DFT results

Ca₂CuO₂Br₂ [#139] | r2SCAN+rVV10 | atomic volume 18.2 Å³/atom; vs experiment: volume = 18.52 Å³/atom (diffraction)
NaSr₂TcH₆ [#225] | DFT-r2SCAN | magnetization M 0.00 μB per atom
Rb₂Pt₃O₈ [#12] | r2SCAN+rVV10 | ρ 7.12 g/cc | energy relative to competing phases 1 meV per atom | cohesive energy Ec 4.21 eV per atom | electronic density of states at the Fermi level N(EF) 0.08 per eV per atom
Sr₂HfGeO₆ [#12] | DD-r2SCANH with spin-orbit coupling | DD-r²SCANH Eg(min. direct) − Eg(fundamental) 0.00 eV
AsSeBr [#156] | derived from diffusion Monte Carlo on cohesion (with LDA's fixed nodes, against r2SCAN+rVV10) | DMC lowering of the cohesive energy 0.20 eV per atom
L21 Ru₂TaAl | DFT-HSE06 | calculated bandgap energy 0.44 eV
Cs₄CrAgAs₃ [#6] | r2SCAN+rVV10 | largest atomic magnetic moment 3.37 μB | μ_0M_s 0.00 T | energy advantage of parallel spin alignment over the best alternative arrangement -79 meV per magnetic atom
BaAgSi [#194] | DFT-r2SCAN | shear modulus of elasticity 22 GPa | modulus of elasticity 57 GPa
TlSe-type In₀.₅Ga₀.₅Te | DFT-r2SCAN | E_form -0.36 eV per atom
Cs₂ScTa₃O₁₀ [#8] | DFT-r2SCAN | magnetization M 0.00 μB per atom
orthorhombic LiO₂ | r2SCAN+rVV10 | ρ 2.46 g/cc | energy relative to competing phases 30 meV per atom | cohesive energy Ec 3.48 eV per atom
FeTaV₂O₈ [#71] | r2SCAN+U | atomic volume 10.5 Å³/atom
NaEuBO₃ [#15] | r2SCAN+U, with Eu²⁺ and U = 5 eV | lowest empty 4f level in r2SCAN+U 12.5 eV | position of the highest occupied 4f level (r2SCAN+U) 1.8 eV
LiYVO₄ [#57] | r2SCAN+U | largest atomic magnetic moment 0.70 μB | μ_0M_s 0.00 T | energy advantage of parallel spin alignment over the best alternative arrangement -54 meV per magnetic atom
IrPTe [#198] | DFT-r2SCAN | magnetization M 0.00 μB per atom
KMgPO₄ [#82] | DFT-HSE06 | calculated min. direct gap 6.52 eV | ρ 2.37 g/cc | energy relative to competing phases 36 meV per atom